Compound  Symmetry  System  Method  Remark  Result  experiment
rutile SnO₂  -  substitutional vanadium impurity at the tin site, charge +1, atom: Sn with 6 O at 2.03 to 2.15 Å, 3.2 Å from the defect  PBEsol ΔSCF on r2SCAN geometries  such values missed their lab check, which had only other elements  core-level Sn 3d binding-energy shift (relative to the perfect crystal) 0.49 eV  -
SiO2 on Si(110)  -  Si dangling bond (backed by three Si, a centre of the Pb family) near the interface, 0.9 Å into the Si from interface 1, total charge 0, reaction: Si• + H2O → Si-OH + H  HISS  one path at one site in one model; the bonds that change differ from those named; the released atom ends up bonded, not free; not checked against measurements  energy of the transition state relative to the neutral dangling bond alone and H2O in the gas 1.05 eV; energy of the final state relative to the neutral dangling bond alone and H2O in the gas -0.05 eV  -
the reaction CH3NC* → CH2NC* + H* on Al/Ir-terminated IrAl(110)  -  -  rev-vdW-DF2  not checked against measurements  reaction energy (each species adsorbed separately) 0.29 eV  -
CuNiSb₂  P-3m1  -  r²SCAN  -  lattice constant a 4.063 Å; lattice constant c 5.1103 Å  a = 4.051, c = 5.138 Å (diffraction)
W-site Au in free-standing 2H-WS₂ single layer  -  -  dielectric-dependent range-separated hybrid r2SCAN  such values missed their lab check  transition level above valence band (-1/-2) 3.02 eV; transition level below conduction band (-1/-2) -0.09 eV; transition level relative to the vacuum level (-1/-2) -3.41 eV  -
gaseous ZnMe(NMe2)  -  name: (dimethylamido)(methyl)zinc  ωB97X-D3(BJ)  -  Zn-C distance (center to ligand) 1.931 Å; Zn-N distance 1.816 Å; C-Zn-N angle 180 degrees  -
the gas-phase dissociative ionization e⁻ + SnMe3(SiMe3) → SnMe3 + SiMe3⁺ + 2 e⁻  -  -  ωB97M-V//ωB97X-D3(BJ)  not checked against measurements  thermochemical threshold energy at 0 K 9.03 eV  -
Cl/Ag(100) with 18.1 Cl atoms nm⁻² adsorbed on the originally clean surface  -  periodic surface cell, 1.33 nm² in area  r2SCAN+rVV10  a rebuilt layer, which a real surface needn't reach; from a provisional projection  mean ICOHP of the intact back bonds to Ag before the modification (surface Ag bonded to 2 Cl of the added atoms) -0.61 eV; mean ICOHP of the intact back bonds to Ag after the modification (surface Ag bonded to 2 Cl of the added atoms) -0.59 eV  -